formula, space group, case, expt., theory, remark, result
IrPdO₄, "Cmmm, #65", ε_biax = +0.75% in the (001) plane, -, AM05, -, DOS near E_F (about ±0.2 eV) 0.824 states/eV per atom; maximum atom-resolved spin moment 0.000 μB
NaYRuH₆, "F4̄3m, #216", ε_biax = -0.8% in the (111) plane, -, PBEsol+DMFT, -, largest lasting magnetic moment of any d shell in the paramagnetic regime 0.000 μB; largest instantaneous d-shell magnetic moment 1.278 μB
CuIn, "P6/mmm, #191", -, -, PBEsol, -, wavenumber of the lowest-lying optical phonon at the Brillouin zone centre (negative if imaginary) 56.61 cm^-1
KZrAsO₅, "C2/c, #15", -, -, r2SCAN, -, cell volume per atom 14.6 Å³ per atom
Zn₅CdS₄Te₂, "Cm, #8", -, -, AK13, -, electron effective mass 0.25 m0
SrLaSi₂, "Pmc2₁, #26", -, -, SOGGA, -, cell volume per atom 25.2 Å³ per atom
Ge2Sn5Si, Cmm2, +3% biaxial strain in the (001) plane, -, PBEsol, -, DOS near E_F (about ±0.2 eV) 0.139 states/eV per atom; E_strain 12.61 meV per atom; ⟨σ_∥⟩ (tension positive) 2.034 GPa
NbZn₂Mg, "P4/mmm, #123", using the NbZn₂Al cell parameters, -, HSE06, -, calculated E_gap 0.00 eV
NaY₂AgSe₄, "P2/m, #10", -, -, r2SCAN, -, cell volume per atom 24.8 Å³ per atom
MoIr₃, "P6₃/mmc, #194", -, -, HSEsol, -, DOS near E_F (about ±0.4 eV) 0.450 states/eV per atom
Sr2CrNbO6, C2/m, "+3% uniaxial strain along [010], other dimensions held", -, HSE06, not the ground state, maximum atom-resolved spin moment 2.567 μB; E_strain 10.42 meV per atom; applied uniaxial stress (σ > 0 for tension) 8.927 GPa
TiC, "P6̄m2, #187", -, TiC (Fm-3m): volume 10.13 Å³/atom (diffraction), MACE-MPA-0 (machine-learned potential), -, cell volume per atom 10.7 Å³ per atom
4H-Ge, -, ε_biax = +2.4% in the (112̄0) plane, -, Tersoff (force field), -, E_strain 13.52 meV per atom; ⟨σ_∥⟩ (tension positive) 3.820 GPa
Mn2Fe4Al3Sn3, Imm2, -, -, PBEsol+DMFT, -, largest lasting magnetic moment of any d shell in the paramagnetic regime 2.689 μB; largest instantaneous d-shell magnetic moment 3.045 μB
Hf3ZrO8, P-4m2, -2.25% biaxial strain in the (100) plane, -, PBE0-1/3, -, calculated E_gap 7.51 eV
BaAu₂GaGe, "I4̄m2, #119", -, -, HSE06, doubtful: it includes the strain energy of another functional's geometry, ΔE_f -0.50 eV/atom